When DyFe2SiC in Cmcm is calculated with r²SCAN, the volume is 13.5 Å³ per atom.

When γ-Ca2SiO4 is calculated with r²SCAN, the volume is 13.7 Å³ per atom. When it is measured, the volume is 13.72 Å³/atom (diffraction).

When a random substitutional alloy of HfxZr1−xSe2 (x = 0.259) in P-3m1 is calculated with r2SCAN+rVV10, the volume is 25.5 Å³ per atom.

We ran r²SCAN on a random substitutional alloy of Ni1−xPdx (x = 0.254) in Fm-3m and found that its volume is 11.8 Å³ per atom.

We ran r²SCAN on a random substitutional alloy of VxNb1−xB (x = 0.233) in Cmcm and found that its volume is 10.9 Å³ per atom.

We ran r²SCAN on a random alloy of Hf2Si0.25Ga0.75 in I4/mcm and found that its volume is 19.3 Å³ per atom.

When a random substitutional alloy of Sn(S1−xTex)2 (x = 0.3705) in P-3m1 is calculated with r2SCAN+rVV10, the volume is 27.2 Å³ per atom.

We ran r²SCAN on a random substitutional alloy of SrHfxSn1−xO3 (x = 0.625) in I4/mcm (remark: The cell didn't keep the structure that is given, since the atoms of one kind of site moved 0.32 Å together, so its values are those of a distorted form) and found that its volume is 13.5 Å³ per atom.

We ran r2SCAN+rVV10 on a random substitutional alloy of CdGexSi1−xAs2 (x = 0.75) in I-42d and found that its volume is 24.6 Å³ per atom.

When a random alloy of Sc0.733Zr0.267N in Fm-3m is calculated with r²SCAN (remark: Its Zr was calculated without spin, though such an ion may have a moment. In our three tests the state with spin was the lower, so these values may be a wrong state's), the volume is 11.5 Å³ per atom.

When a random substitutional alloy of ZnGexSi1−xAs2 (x = 0.75) in I-42d is calculated with r²SCAN, the volume is 22.3 Å³ per atom.

When a random substitutional alloy of Al3.778Rh0.222C3 in R-3m is calculated with r²SCAN (remark: Its Rh was calculated without spin, though such an ion may have a moment. In our three tests the state with spin was the lower, so these values may be a wrong state's), the volume is 11.5 Å³ per atom.